Within HSE06, monoclinic Ge3Si2C [Cm, No. 8] (+2% biaxial strain in the (001) plane) is found to have a calculated E_gap of 0.0 eV.
Within PBEsol+DMFT, cubic Mn8N [Fm-3m, No. 225] is found to have a maximum long-time d-shell magnetic moment in the paramagnetic phase of 1.253 μ_B, a largest instantaneous d-electron local moment of 2.466 μ_B and a quasi-particle mass in units of the bare band mass of 2.009.
monoclinic Pd3Fe5Pt2 [P2/m, No. 10] was studied in HSE06 (remark: doubtful: the run may have ended in a false, metastable or unconverged electronic or spin state), where its N(E) within ~0.2 eV of E_F equals 0.282 states/eV per atom and its spin polarization near E_F equals -37.90 %.
Within SevenNet-0+D3(BJ) (machine-learned potential), trigonal Zn2Mg2SeTe3 [P3m1, No. 156] is found to have a volume of 29 Å^3/atom.
tetragonal AlCuRu2 [P4/mmm, No. 123] was studied in PBEsol+DMFT, where its maximum long-time d-shell magnetic moment in the paramagnetic phase equals 0.203 μ_B, its largest instantaneous d-electron local moment equals 1.489 μ_B and its quasi-particle mass in units of the bare band mass equals 1.254.
Within MACE-MPA-0 (machine-learned potential), Ti4ZrFe5 [P4/mmm] (remark: without LO-TO splitting) is found to have a highest Γ-point phonon frequency of 339 cm⁻¹.
Within PBEsol, orthorhombic CdLi2GeSe2Te2 [Fmm2, No. 42] is found to have a volume of 27 Å^3/atom.
Within vdW-DF-cx, Ta3Ru [Pm-3n] is found to have a N(E) within ~0.2 eV of E_F of 0.640 states/eV per atom.
Within MACE-MPA-0 (machine-learned potential), tetragonal In3AgSb2Se2 [P-4m2, No. 115] (remark: without LO-TO splitting) is found to have a highest Γ-point phonon frequency of 178 cm⁻¹.
tetragonal Zn2CdMg2O5 [I-4m2, No. 119] was studied in r2SCAN, where its calculated min. direct gap equals 1.545 eV.
tetragonal PbFe5 [P4/mmm, No. 123] was studied in PBEsol, where its magnetic moment equals 2.0 μB/atom.
Within TASK, BaHOBr [P63mc] (on the lattice of SrHOBr) (remark: doubtful) is found to have a hole conductivity effective mass (directional harmonic mean) of 3.058 m0.
triclinic CdGePAs [P1, No. 1] was studied in PET-OMAD-S (machine-learned potential), where its isotropic shear modulus μ (Hill approximation) equals 30.11 GPa, its E_Hill equals 78.31 GPa, its highest phonon frequency at q = 0 for the cell used in the calculation equals 359.6 cm⁻¹, its total-energy difference E − E(ordered Cc) equals 3.357 meV atom⁻¹, its Hill-averaged Poisson ratio equals 0.301 and its polycrystalline longitudinal sound velocity equals 4.532 km/s.
Within r2SCAN, Co2Pt2Ni3 [C2/m] is found to have a N(E) within ~0.2 eV of E_F of 0.810 states/eV per atom, a spin polarization near E_F of -65.51 %, an isotropic shear modulus μ (Hill approximation) of 94.00 GPa, an E_Hill of 247.2 GPa, a maximum local spin moment of 2.088 μ_B and a Hill-averaged Poisson ratio of 0.315.
Within r2SCAN, monoclinic HfTi2CrC2N2 [Cm, No. 8] (Cm order with 42% unlike pairs) is found to have a ΔE_f of -1.3 eV per atom.
Within SevenNet-0 (machine-learned potential), trigonal MgTlSbBr6 [P312, No. 149] (at 1 GPa) is found to have a volume of 34 Å^3/atom.
Within PBEsol, rock-salt sodium fluoride is found to have an a-axis length of 4.628 Å, a mass per unit volume of 2.813 g/cm^3, a mean distance to the closest neighbouring atom of 2.314 Å, a d_min(F–first shell) of 2.314 Å and a distance from fluorine to the furthest atom in its first coordination sphere of 2.314 Å. Experiment gives it a = 4.62 Å (298 K) and a density of 2.78 g/cm³ (villiaumite).
Within r2SCAN, wurtzite indium monoantimonide is found to have a ΔE_f of -0.2 eV per atom. As measured, InSb (zincblende, F-43m) has a formation enthalpy of -30.5 kJ/mol (300 K).
tetragonal Ni5Pt4 [I4/mmm, No. 139] (+1.6% biaxial strain in the (001) plane, other dimensions held) was studied in BEEF-vdW, where its magnetic moment equals 0.5 μB/atom.
cubic SnPtBa [P2_13, No. 198] was studied in PET-OMat-S (machine-learned potential), where its lowest ω_opt(Γ) (< 0 if imaginary) equals 28.05 cm⁻¹.
Within PBEsol+DMFT, CuAl2-type iron digermanide (+1% uniaxial strain along [100]) is found to have a maximum long-time d-shell magnetic moment in the paramagnetic phase of 0.947 μ_B, a largest instantaneous d-electron local moment of 1.908 μ_B and a quasi-particle mass in units of the bare band mass of 2.660.
Within PET-OMat-S (machine-learned potential), B1 gallium mononitride (-1.5% biaxial strain in the (110) plane) is found to have an energy relative to the unstrained structure of 6.798 meV atom⁻¹ and an average in-plane stress (tensile positive) of -7.543 GPa.
Within SOGGA, monoclinic Zn2RbI5 [C2, No. 5] is found to have a conduction-band effective mass of 0.30 m0.
monoclinic VZr2HfN4 [Cm, No. 8] was studied in N12 (remark: doubtful: it includes the strain energy of another functional's geometry), where its ΔE_f equals -1.5 eV per atom.